{"compound": "trigonal MoNbS6W", "space_group": "P3m1", "system": "Sb_S center (site 1 of 6), 1-in-24 replacement", "method": "HSE06+D3(BJ)", "DOS near E_F (about ±0.4 eV) [states/eV per atom]": 0.133}
{"compound": "tetragonal CrHf2In", "space_group": "P4/mmm", "system": "Sn_In center, 1-in-8 replacement", "method": "r2SCAN+SOC", "DOS near E_F (about ±0.4 eV) [states/eV per atom]": 0.615}
{"compound": "tetragonal AuNb2Pt9", "space_group": "P4/mmm", "method": "r2SCAN+SOC", "DOS near E_F (about ±0.4 eV) [states/eV per atom]": 0.467}
{"compound": "monoclinic C6MoNb2Ta9", "space_group": "Cm", "system": "short dopant–dopant distance", "method": "r2SCAN+D3(BJ)-ATM", "DOS near E_F (about ±0.4 eV) [states/eV per atom]": 0.312}
{"compound": "CuAl2-type FeGe2", "method": "DFT (LDA)", "DOS near E_F (about ±0.4 eV) [states/eV per atom]": 0.618, "DOS spin polarization near E_F [%]": -35.24, "highest spin magnetic moment among all atomic sites [Bohr magnetons]": 1.037, "lab value": "ordered moment 1.2 μB (for Fe)"}
{"compound": "orthorhombic Au3BiSr2", "space_group": "Fmmm", "method": "HSE03", "DOS near E_F (about ±0.4 eV) [states/eV per atom]": 0.259}
{"compound": "tetragonal AuPd2", "space_group": "I4/mmm", "system": "B_i^0 center, supercell size: 27 atoms", "method": "DFT-r2SCAN", "DOS near E_F (about ±0.4 eV) [states/eV per atom]": 0.900}
{"compound": "tetragonal GeLa2Ru2Si", "space_group": "P4mm", "method": "MVS", "DOS near E_F (about ±0.4 eV) [states/eV per atom]": 0.672}
{"compound": "tetragonal Ag2AuIn", "space_group": "I-4m2", "system": "Sn_In center, 1-in-8 replacement", "method": "DFT-HSE06", "DOS near E_F (about ±0.4 eV) [states/eV per atom]": 0.252}
{"compound": "orthorhombic Ba2Bi3Pd4Sb", "space_group": "C222", "method": "SG4", "DOS near E_F (about ±0.4 eV) [states/eV per atom]": 0.536}
{"compound": "Ba2Al", "space_group": "I4/mmm", "system": "neutral Al vacancy, 27-atom cell", "method": "MS-PBEl", "DOS near E_F (about ±0.4 eV) [states/eV per atom]": 0.932}
{"compound": "triclinic Sc3Si5", "space_group": "P1", "system": "V_Si^0 center (3-fold site), supercell size: 32 atoms", "method": "r2SCAN+D3(BJ)", "DOS near E_F (about ±0.4 eV) [states/eV per atom]": 0.367}
{"compound": "rhombohedral AmSb", "space_group": "R-3m", "system": "La_Am center, 1-in-14 replacement", "method": "DFT-r2SCAN", "DOS near E_F (about ±0.4 eV) [states/eV per atom]": 1.765, "DOS spin polarization near E_F [%]": 7.60, "net spin magnetic moment per cell [Bohr magnetons]": 6.247, "highest spin magnetic moment among all atomic sites [Bohr magnetons]": 6.507}
{"compound": "L12 Pt3Sn", "space_group": "Pm-3m", "system": "Y_Sn center, 1-in-8 replacement", "method": "DFT-PBEsol", "DOS near E_F (about ±0.4 eV) [states/eV per atom]": 0.376}
{"compound": "IrSn2", "space_group": "Fm-3m", "method": "DFT (LDA)", "DOS near E_F (about ±0.4 eV) [states/eV per atom]": 0.431}
{"compound": "monoclinic RhSi2Y2", "space_group": "C2/m", "system": "Ag_Rh center, 1-in-6 replacement", "method": "DFT-r2SCAN", "DOS near E_F (about ±0.4 eV) [states/eV per atom]": 0.578}
{"compound": "tetragonal AuCa2Cu3Ge4", "space_group": "P-4m2", "system": "Cu_Ge^0 center (site 3 of 3), supercell size: 30 atoms", "method": "DFT-PBEsol", "DOS near E_F (about ±0.4 eV) [states/eV per atom]": 0.401}
{"compound": "tetragonal F6K3Zn", "space_group": "I4/m", "method": "DFT-HSE06", "DOS near E_F (about ±0.4 eV) [states/eV per atom]": 0.519}
{"compound": "tetragonal Al4CuTi", "space_group": "I4/mmm", "method": "DFT (LDA)", "DOS near E_F (about ±0.4 eV) [states/eV per atom]": 0.814}
{"compound": "monoclinic GeSi9Sn4", "space_group": "Cm", "method": "DFT (LDA)", "DOS near E_F (about ±0.4 eV) [states/eV per atom]": 0.181}
{"compound": "Ba6PdAg5", "space_group": "C2/m", "system": "neutral Ag vacancy (next to 4 Ag, 8 Ba and 2 Pd), 36-atom cell", "method": "r2SCAN+D3(BJ)-ATM", "DOS near E_F (about ±0.4 eV) [states/eV per atom]": 0.748}
{"compound": "hexagonal Ir3Ru3W2", "space_group": "P-6m2", "system": "Mo_W center (site 1 of 2), 1-in-6 replacement", "method": "DFT-PBEsol", "DOS near E_F (about ±0.4 eV) [states/eV per atom]": 0.578}
{"compound": "orthorhombic Cu3Ga4PdY3", "space_group": "Imm2", "method": "DFT-PBEsol", "DOS near E_F (about ±0.4 eV) [states/eV per atom]": 0.567, "enthalpy of mixing ΔH_mix from the Immm end members Y3Pd4Ga4 and Y3Cu4Ga4 [meV atom⁻¹]": -0.602}
{"compound": "LaCuO3", "space_group": "R-3c", "system": "Cl substituting for O, 1 in 24", "method": "r2SCAN+D3(BJ)-ATM", "DOS near E_F (about ±0.4 eV) [states/eV per atom]": 0.261}
{"compound": "monoclinic PtSi2Y", "space_group": "P21/m", "system": "Pt_Si^0 center (3-fold site), supercell size: 32 atoms", "method": "DFT-r2SCAN", "DOS near E_F (about ±0.4 eV) [states/eV per atom]": 0.318}
{"compound": "cubic AgCo4Hf", "space_group": "F-43m", "system": "Al_Co center, 1-in-16 replacement", "method": "HISS", "DOS near E_F (about ±0.4 eV) [states/eV per atom]": 0.241, "DOS spin polarization near E_F [%]": 32.80, "net spin magnetic moment per cell [Bohr magnetons]": 25.62, "highest spin magnetic moment among all atomic sites [Bohr magnetons]": 2.052}
{"compound": "rhombohedral AlMo3Nb3Pt", "space_group": "R3", "system": "Hg_Al center, 1-in-4 replacement", "method": "DFT-HSE06", "DOS near E_F (about ±0.4 eV) [states/eV per atom]": 0.757}
{"compound": "Au", "system": "Ag_Au center, dopant: Ag, 3.7%", "method": "DFT-r2SCAN", "DOS near E_F (about ±0.4 eV) [states/eV per atom]": 0.278}
{"compound": "monoclinic AsGa4N2P", "space_group": "Pm", "system": "Ga_As^0 center, supercell size: 32 atoms", "method": "PBEsol+D3(BJ)", "DOS near E_F (about ±0.4 eV) [states/eV per atom]": 0.108}
{"compound": "hexagonal AlGaMg4Pd2", "space_group": "P-6m2", "method": "DFT-PBEsol", "remark": "doubtful", "DOS near E_F (about ±0.4 eV) [states/eV per atom]": 0.280}
{"compound": "triclinic Ag7Al3", "space_group": "P-1", "system": "Zn_Al center (next to 12 Ag), 1-in-9 replacement", "method": "DFT-r2SCAN", "DOS near E_F (about ±0.4 eV) [states/eV per atom]": 0.261}
{"compound": "Sr2Ga3Al", "space_group": "P-6m2", "system": "neutral Al vacancy, 24-atom cell", "method": "DFT-PBEsol", "DOS near E_F (about ±0.4 eV) [states/eV per atom]": 0.516}